* HfPd2Pt (#139): LDA E_form -0.9 eV per atom
* HfGe3O8 (Pm): PBEsol calculated electronic band gap 3.0 eV
* Hg4Mg2Se5Te (#156): r²SCAN+SOC volume 29 Å3/atom
* zinc-blende CdSe (F-43m), -1.5% uniaxial strain along [110]: LDA (remark: without LO-TO splitting) ω_max(Γ) 180 cm^-1 [experiment: unstrained CdSe (zincblende, F-43m): zone-centre TO phonon 169 cm⁻¹ (300 K)]
* Be4CsP3 (#123): GAM hole eff. mass (directional harmonic avg.) 0.278 m_0, VRH shear modulus G 39.76 GPa, Hill Young's modulus E_H 95.65 GPa, elastic constant C11 151.7 GPa, elastic constant C12 1.45 GPa
* HfSi6TaTi (#3): r²SCAN+D3(BJ) volume 15 Å3/atom
* CdTl2SiSe4 (I-42m): PBEsol elastic constant C13 18.74 GPa, elastic constant C33 77.15 GPa, elastic constant C44 9.58 GPa, Poisson's ratio (Hill) 0.328, polycrystalline P-wave velocity 2.613 km/s, polycrystalline transverse sound velocity 1.323 km/s
* PtRh4Ti5 (P4/mmm): r²SCAN+rVV10 density of electronic states g(E) within roughly 0.2 eV on either side of the Fermi level 1.111 states/eV per atom
* 3R-WS2 (R3m): r²SCAN+rVV10 lattice parameter along the a axis 3.172 Å, unit-cell edge length c 18.71 Å, crystallographic density D_x 7.576 g/cm³, average nearest-neighbour interatomic distance 2.407 Å, average distance d_avg from S to the 3 nearest atoms 2.407 Å [experiment: a = 3.162, c = 18.35 Å (3R), density 7.73 g/cm³ (3R)]
* Al2Ga3InN6 (#25): r²SCAN+D4+SOC (remark: doubtful: it includes the strain energy of another functional's geometry) E_form -0.9 eV per atom
* Pb2SSe2Zn (#44): r²SCAN (remark: without LO-TO splitting) ω_max(Γ) 282 cm^-1
* Nb3Rh (Pm-3n), +1.5% biaxial strain in the (001) plane: HSE06 calculated electronic band gap 0.0 eV [experiment: unstrained Nb3Rh (Pm-3n): band gap 0 eV (a metal, no gap)]
* Be2Sn2PAs3 (C2), -1.5% biaxial strain in the (001) plane: HSE06 (remark: without LO-TO splitting) ω_max(Γ) 584 cm^-1
* C3W4 (#65): PBEsol E_form 0.0 eV per atom
* hcp Ag (P63/mmc): r²SCAN (ρλ)_c 8.781 10⁻¹⁶ Ω m²
* Fr4Na4Se3Te (#107): PBEsol hole eff. mass (directional harmonic avg.) 0.945 m_0, VRH shear modulus G 9.08 GPa, Hill Young's modulus E_H 23.40 GPa, highest phonon frequency at q = 0 for the cell used in the calculation 197.8 cm^-1, ΔH_mix relative to FrNaTe (P4/nmm) and FrNaSe (P4/nmm) 7.914 meV atom⁻¹, Poisson's ratio (Hill) 0.289
* Ga4LuN5 (#87): HSE06 calculated electronic band gap 2.4 eV
* BaCaSi4 (#119): PBEsol minimum optical phonon frequency ω_min at the Γ point (imaginary modes negative) 116.7 cm^-1, ρ_ph(300 K) in the ab plane 29.94 uOhm cm, e-ph resistivity at 300 K (I ∥ c) 60.91 uOhm cm, electron-phonon coupling constant λ 0.394, 300 K electron mean free path 7.346 nm
* Ni4PtZr (#216), 2.5 GPa: HSE06 volume 12 Å3/atom
* MgSiO3 post-perovskite (Cmcm), +1% uniaxial strain along [010]: AM05 calculated lowest direct bandgap 4.859 eV [experiment: unstrained MgSiO3 (enstatite, Pbca): band gap 8.8 eV (300 K, normal-incidence specular reflectance)]
* CuHf2Nb2 (#139): PBEsol resistivity–mean free path product in the basal plane 7.349 10⁻¹⁶ Ω m², (ρλ)_c 18.73 10⁻¹⁶ Ω m², Poisson's ratio (Hill) 0.337, polycrystalline P-wave velocity 4.351 km/s, polycrystalline transverse sound velocity 2.156 km/s, Debye temperature from elastic constants 276.0 K
* In4BAs2PSb2 (Cm): HSEsol calculated electronic band gap 0.5 eV
* MgOY3 (#221), cell parameters taken from MgSc3O: PBEsol minimum optical phonon frequency ω_min at the Γ point (imaginary modes negative) 133.8 cm^-1
* Ni2PdSn (#123): HSE06 (remark: doubtful: the average over energy may be far from the value at the Fermi level itself, and can even change the other way) density of electronic states g(E) within roughly 0.4 eV on either side of the Fermi level 0.439 states/eV per atom